LiInAsCl (R3m, No. 160) by PBEsol → calculated density 3.725 g/cm^3, average nearest-neighbor distance 2.539 Å, cell parameter a 4.222 Å, lattice constant c 20.11 Å, mean bond length between the Li site and its 4 nearest neighbours 2.534 Å
TiO2(B) (C2/m) by r²SCAN → calculated density 3.699 g/cm^3, average nearest-neighbor distance 1.856 Å, cell parameter a 12.21 Å, unit-cell edge length b 3.744 Å, lattice constant c 6.560 Å, conventional-cell β 107.0 deg; vs experiment: density = 3.73 g/cm³ (TiO2(B), monoclinic), a = 12.179, b = 3.741, c = 6.525 Å (powder, diffraction, on the paper's own axes)
TaSi4C4Sn (R3m, No. 160) by rev-vdW-DF2 → calculated density 5.973 g/cm^3, average nearest-neighbor distance 1.997 Å, cell parameter a 3.089 Å, lattice constant c 46.45 Å, mean first-shell distance at the Ta site 2.673 Å
LiSnO3 (P4mm, No. 99) by PBEsol → calculated density 4.334 g/cm^3, average nearest-neighbor distance 2.033 Å, cell parameter a 4.048 Å, lattice constant c 4.060 Å, mean bond length between the Li site and its 8 nearest neighbours 2.531 Å
InSe (I4/mcm, No. 140) by PBEsol → calculated density 6.078 g/cm^3, average nearest-neighbor distance 2.807 Å, cell parameter a 7.933 Å, lattice constant c 6.730 Å, mean bond length between the Se site and its 2 nearest neighbours 2.621 Å; vs experiment: InSe (phase not stated): density = 5.55 g/cm³
Ge2SnSe2Te (Imm2, No. 44) by PBEsol → calculated density 6.119 g/cm^3, average nearest-neighbor distance 2.770 Å, cell parameter a 4.083 Å, unit-cell edge length b 5.823 Å, lattice constant c 12.54 Å, mean bond length between the Ge site and its 6 nearest neighbours 2.892 Å
ScB5N6 (Amm2, No. 38) by PBE+D3(BJ) → calculated density 2.529 g/cm^3, average nearest-neighbor distance 1.494 Å, cell parameter a 6.414 Å, unit-cell edge length b 2.601 Å, lattice constant c 14.41 Å, mean bond length between the Sc site and its 3 nearest neighbours 1.857 Å
Co5Pt3SiGe3 (P3m1, No. 156) by PBEsol → calculated density 12.31 g/cm^3, average nearest-neighbor distance 2.385 Å, cell parameter a 3.972 Å, lattice constant c 11.12 Å, mean first-shell distance at the Pt site 2.758 Å
V4C3N (Pm-3m, No. 221) by PBEsol → calculated density 6.032 g/cm^3, average nearest-neighbor distance 2.059 Å, cell parameter a 4.119 Å, mean bond length between the V site and its 6 nearest neighbours 2.059 Å
Tl3SbTe3 (R3m, No. 160) by PBEsol → calculated density 8.033 g/cm^3, average nearest-neighbor distance 3.013 Å
V2O5 (I4/mmm, No. 139) by r²SCAN → calculated density 2.845 g/cm^3, average nearest-neighbor distance 1.775 Å, cell parameter a 4.933 Å, lattice constant c 8.725 Å, mean bond length between the V site and its 5 nearest neighbours 1.787 Å; vs experiment: V2O5 (orthorhombic, Pmmn): density = 3.35 g/cm³ (theoretical density)
Zr5HfCN5 (P3m1, No. 156) by PBEsol → calculated density 8.340 g/cm^3, average nearest-neighbor distance 2.275 Å, cell parameter a 3.230 Å, lattice constant c 15.79 Å, mean bond length between the Zr site and its 6 nearest neighbours 2.284 Å
InB2N2Sb (Cm, No. 8) by PBEsol → calculated density 3.821 g/cm^3, average nearest-neighbor distance 1.624 Å, cell parameter a 16.19 Å, unit-cell edge length b 2.998 Å, lattice constant c 11.27 Å, conventional-cell β 114.6 deg
MgWO4 (I41/amd) by PBEsol → calculated density 5.937 g/cm^3, average nearest-neighbor distance 1.828 Å, cell parameter a 6.736 Å, lattice constant c 6.710 Å, mean bond length between the W site and its 4 nearest neighbours 1.788 Å; vs experiment: MgWO4 (P2/c): density = 6.89 g/cm³
AsSb3Se2Te4 (Pm, No. 6) by PBE+D3(BJ) → calculated density 6.459 g/cm^3, average nearest-neighbor distance 2.856 Å, cell parameter a 7.169 Å, unit-cell edge length b 4.135 Å, lattice constant c 9.903 Å, conventional-cell β 103.9 deg
ordered ZnSe0.75S0.25 (P-43m, No. 215) by r²SCAN → calculated density 5.030 g/cm^3, average nearest-neighbor distance 2.392 Å, cell parameter a 5.595 Å, mean bond length between the Zn site and its 4 nearest neighbours 2.423 Å
PtAgCu2 (P4/mmm, No. 123) by PBEsol → calculated density 13.22 g/cm^3, average nearest-neighbor distance 2.600 Å, cell parameter a 4.316 Å, lattice constant c 2.900 Å, mean bond length between the Pt site and its 12 nearest neighbours 2.725 Å
zinc-blende ZnO by PBEsol → calculated density 5.705 g/cm^3, average nearest-neighbor distance 1.974 Å, cell parameter a 4.559 Å, mean bond length between the O site and its 4 nearest neighbours 1.974 Å; vs experiment: a = 4.463 Å (zinc blende); ZnO (phase not stated): density = 5.68 g/cm³ (single crystal, hexagonal, class 6mm)
Nb2ZrC (P63/mmc) by PBE → calculated density 7.322 g/cm^3, average nearest-neighbor distance 2.426 Å, cell parameter a 3.133 Å, lattice constant c 15.42 Å, mean bond length between the Zr site and its 12 nearest neighbours 3.159 Å
FeNi (R-3m, No. 166) by PBE → calculated density 8.341 g/cm^3, average nearest-neighbor distance 2.523 Å, cell parameter a 2.523 Å, lattice constant c 12.41 Å, minimum nearest-neighbour distance for Ni 2.523 Å; vs experiment: FeNi (tetrataenite, P4/mmm): density = 8.28 g/cm³
Cr2NiZn (P4/mmm) by PBEsol (remark: not the ground state) → calculated density 7.796 g/cm^3, average nearest-neighbor distance 2.479 Å, cell parameter a 2.875 Å, lattice constant c 5.879 Å, mean bond length between the Cr site and its 14 nearest neighbours 2.675 Å
NaTiAs (P4/nmm, No. 129) by PBEsol → calculated density 3.914 g/cm^3, average nearest-neighbor distance 2.743 Å, cell parameter a 4.138 Å, lattice constant c 7.224 Å, mean bond length between the Ti site and its 4 nearest neighbours 2.574 Å
CaZn2S2Te (Imm2, No. 44) by PBE → calculated density 3.768 g/cm^3, average nearest-neighbor distance 2.501 Å, cell parameter a 4.106 Å, unit-cell edge length b 4.247 Å, lattice constant c 18.32 Å, mean bond length between the Ca site and its 4 nearest neighbours 2.852 Å
Fe2Si (P63/mmc) by PBEsol → calculated density 7.153 g/cm^3, average nearest-neighbor distance 2.321 Å, cell parameter a 3.951 Å, lattice constant c 4.801 Å, mean bond length between the Si site and its 11 nearest neighbours 2.464 Å; vs experiment: Fe2Si (phase not stated): density = 7 g/cm³
Nb3MoS4Se4 (Pm, No. 6) by PBE+D3(BJ) → calculated density 5.773 g/cm^3, average nearest-neighbor distance 2.479 Å, cell parameter a 5.773 Å, unit-cell edge length b 3.328 Å, lattice constant c 12.26 Å, conventional-cell β 90.03 deg
VNbC (P2/m, No. 10) by LDA → calculated density 7.203 g/cm^3, average nearest-neighbor distance 2.046 Å, cell parameter a 4.699 Å, unit-cell edge length b 3.016 Å, lattice constant c 5.090 Å, conventional-cell β 94.98 deg
antifluorite Na2S by PBE → calculated density 1.829 g/cm^3, average nearest-neighbor distance 2.845 Å, cell parameter a 6.569 Å, mean bond length between the Na site and its 4 nearest neighbours 2.845 Å; vs experiment: density = 1.856 g/cm³ (cubic, 287 K), a = 6.526 Å (antifluorite)
HfNbO4 (P-4m2, No. 115) by PBEsol → calculated density 8.810 g/cm^3, average nearest-neighbor distance 2.048 Å, cell parameter a 3.542 Å, lattice constant c 5.038 Å, mean bond length between the Nb site and its 4 nearest neighbours 2.038 Å
ordered Cd0.5Mg0.5Se (P3m1, No. 156) by PBEsol → calculated density 4.506 g/cm^3, average nearest-neighbor distance 2.591 Å, cell parameter a 4.263 Å, lattice constant c 6.901 Å, mean bond length between the Mg site and its 4 nearest neighbours 2.580 Å
ZrSiC2 (P3m1, No. 156), P3m1-ordered, unlike-pair fraction 38% by PBEsol → calculated density 4.518 g/cm^3, average nearest-neighbor distance 1.972 Å, cell parameter a 3.315 Å, lattice constant c 22.14 Å
KGaSTe (R3m, No. 160) by PBEsol → calculated density 3.296 g/cm^3, average nearest-neighbor distance 2.482 Å, cell parameter a 4.306 Å, lattice constant c 25.27 Å, mean bond length between the K site and its 3 nearest neighbours 2.914 Å
SrMnP2 (P4/nmm, No. 129) by PBEsol (remark: not the ground state) → calculated density 4.550 g/cm^3, average nearest-neighbor distance 2.568 Å, cell parameter a 3.697 Å, lattice constant c 10.92 Å, mean first-shell distance at the P site 2.661 Å